Task: estimate the GGA-PBEsol result for SrAl2TiO6 in R32.
Answer: unit cell dimension a 5.192 Å, lattice constant c 12.91 Å, D_calc 4.719 g/cm³ and average nearest-neighbour interatomic distance 1.907 Å

Q: What does GGA-PBE give for FeNiO3 in R-3 (-1% biaxial strain in the (10-10) plane)?
A: The computed band gap is 0.00 eV.

Task: estimate the GGA-PBE result for ordered IrGe₀.₅Si₀.₅ in No. 4 (ε_biax = -1.5% in the (001) plane).
Answer: longest center-to-vertex distance in the Ge coordination polyhedron 3.063 Å and strain along the (001) plane normal 1.924 %

Q: What does PW91 give for CaSrSn2O6 in P4/mmm (at 6 GPa)?
A: The computed band gap is 1.81 eV.

Q: What does HSE give for MgO in Pm-3n?
A: The computed band gap is 4.44 eV.
When MgO (Fm-3m) is measured, the band gap is 7.83 eV.

Task: estimate the GGA-PBE result for Nb2O5 in P2/m.
Answer: average volume per atom 14.0 Å³ per atom
Experiment gives Nb2O5 (C2/c) a volume of 11.91 Å³/atom (diffraction).

Task: estimate the GGA-PBE result for Ba₂InSbO₆ in No. 148.
Answer: formation energy -2.10 eV atom⁻¹

Q: What does r²SCAN give for Ti₃WIrCu₅ in No. 38 (pressure: 6 GPa)?
A: The unit cell dimension a is 4.349 Å, the unit cell dimension b is 4.332 Å, the lattice constant c is 14.13 Å, the D_calc is 10.45 g/cm³, the average nearest-neighbour interatomic distance is 2.549 Å and the shortest Cu–neighbor distance in the first coordination shell is 2.475 Å.

Q: What does SevenNet-0 (machine-learned potential) give for PbBi₂ZrO₆ in No. 25?
A: The average volume per atom is 18.1 Å³ per atom.

Task: estimate the GGA-PBEsol result for Cd₂LaSbO₆ in No. 148 (remark: without LO-TO splitting).
Answer: ω_max(Γ) 682 cm^-1

Q: What does DFT-LDA give for a sheet of InS (+0.75% uniaxial strain in its plane, at right angles to a shortest lattice vector)?
A: The ionization energy is 6.58 eV.

Task: estimate the r²SCAN result for indium in No. 139 (pressure: 3 GPa) (remark: doubtful).
Answer: average volume per atom 24.7 Å³ per atom
As measured, In (I4/mmm) at ambient pressure has a volume of 26.14 Å³/atom (diffraction).

Task: estimate the EAM (force field) result for ordered W₀.₇₅Mo₀.₂₅ in No. 166 (ε_biax = +2% in the (0001) plane).
Answer: strain energy per atom 20.62 meV/atom and avg. in-plane stress (+ = tension) 10.23 GPa

Q: What does r²SCAN give for Fe₄C in No. 221 (in the Fe₄N lattice) (remark: doubtful)?
A: The elastic stiffness constant C11 is 240.4 GPa, the elastic stiffness constant C12 is 189.9 GPa and the elastic stiffness constant C44 is -67.53 GPa.

Q: What does HSE06@PBE give for Sn₂F₃I in No. 63 (+0.5% uniaxial deformation along [100])?
A: The computed minimum vertical band gap is 3.213 eV.

Q: What does MACE-MPA-0 (machine-learned potential) give for V₃Cu₃Sn₂ in No. 187?
A: The average volume per atom is 15.2 Å³ per atom.